With PBEsol, we obtain for monoclinic CaMgPN₃ [Cm, No. 8] (superlattice period 1 + 1) an electron band mass of 0.39 m₀. With LDA, we obtain for Ti4AlGaO2 [P-6m2] (1 + 1 superlattice) an average DOS within approximately ±0.4 eV of the Fermi level of 0.625 states/eV per atom. With PBEsol, we obtain for tetragonal ordered CdSi₀.₅Ge₀.₅N₂ [I4̄, No. 82] (superlattice period 1 + 1) a hole effective mass mh* harmonically averaged over directions of 1.054 m₀. With PBEsol, we obtain for tetragonal Al₆BiSbTe₄ [P4/mmm, No. 123] (superlattice period 1 + 1) an average DOS within approximately ±0.4 eV of the Fermi level of 0.347 states/eV per atom. Calculations on Sc2AgMg [Cmcm] with PBEsol yield an atomic volume of 20.6 A^3/atom. With PBEsol+DMFT, we obtain for trigonal Sr₂MnZnO₂SeS [P3m1, No. 156] (superlattice period 2 + 2) a long-time d-shell moment in the paramagnet (maximum over sites) of 4.783 μ_B and a largest instantaneous d-shell moment m_inst of 4.806 μ_B. Calculations on orthorhombic ordered TiFe₂Al₀.₅Ga₀.₅ [Pmma, No. 51] (superlattice period 2 + 2) with PBEsol (remark: doubtful) yield a spin polarization near the Fermi level of -29.27 %. With LDA, we obtain for Ag3Pt [Pm-3m] (remark: doubtful) an average DOS within approximately ±0.4 eV of the Fermi level of 0.310 states/eV per atom. With PET-OMAD-S (machine-learned potential), we obtain for tetragonal ZrPdPtGe₂ [I4̄m2, No. 119] a bulk modulus of 156 GPa. Calculations on a sheet of Sc2Se3 with rev-vdW-DF2 yield an E_vac − E_CBM of 5.06 eV. With MGGAC, we obtain for delta-WN a calculated E_gap of 0.00 eV. With rSCAN, we obtain for LaYAl2O6 [P4/mmm] (1 + 1 superlattice) a median ħω of optical transitions of 9.404 eV. Calculations on a sheet of BSe (two layers, turned 180°, Se over Se) with N12-SX yield a calculated min. direct gap of 4.087 eV. Calculations on orthorhombic AuCu₂ [Cmcm, No. 63] with PBEsol yield a ΔHf of -0.04 eV atom⁻¹. With PBEsol, we obtain for rhombohedral SmScP₂ [R3̄m, No. 166] a unit-cell parameter a of 3.890 Å, a c of 18.98 Å, a ρ_calc of 5.153 g/cm^3, a mean NN distance of 2.711 Å and an average bond length from P to its 6 closest atoms of 2.749 Å. Calculations on tetragonal ordered NaSrZn₀.₅Hg₀.₅Bi [P4̄m2, No. 115] (superlattice period 2 + 2) with HSEsol yield a calculated E_gap of 0.50 eV. Calculations on monoclinic Ca₂AuO₃ [C2/m, No. 12] with r2SCAN yield an atomic volume of 13.9 A^3/atom. Calculations on cubic GdRh₃C [Pm3̄m, No. 221] with r2SCAN yield a magnetic moment per atom of 1.40 μ_B/atom. Experimentally, it has a saturation moment per atom of 1.368 μB (cubic perovskite, ceramic, 2 K, isothermal magnetisation). With r2SCAN, we obtain for RbScSe2 [R3m] a calculated E_gap of 1.85 eV. Calculations on hexagonal Hf₄AgHgN₂ [P6̄m2, No. 187] (superlattice period 1 + 1) with HSE06 yield a calculated E_gap of 0.00 eV. With PET-MAD-S 1.6 (machine-learned potential), we obtain for AgHfZrPd [P4mm] a C44 of 72.77 GPa, a maximum zone-centre vibrational frequency of the computational cell of 175.0 cm⁻¹, a polycrystalline Poisson's ratio ν (Hill average) of 0.316, a longitudinal wave speed cL in a polycrystal of 4.061 km/s, a speed of sound (shear waves, polycrystal) of 2.105 km/s and a Debye temperature derived from elastic moduli of 262.4 K. With PBEsol, we obtain for orthorhombic MnPd₂Ge [Cmcm, No. 63] an average DOS within approximately ±0.4 eV of the Fermi level of 0.455 states/eV per atom, a spin polarization near the Fermi level of -20.37 % and a maximum atom-resolved spin moment of 3.806 μ_B. Calculations on a nanosheet of TaNbCSe₂ with r²SCAN+rVV10 (remark: doubtful: it includes the strain energy of another functional's geometry) yield a ΔHf of -0.88 eV atom⁻¹. With PBEsol, we obtain for rhombohedral FeCoRuGe [R3̄m, No. 166] (superlattice period 2 + 2) a ΔHf of -0.14 eV atom⁻¹.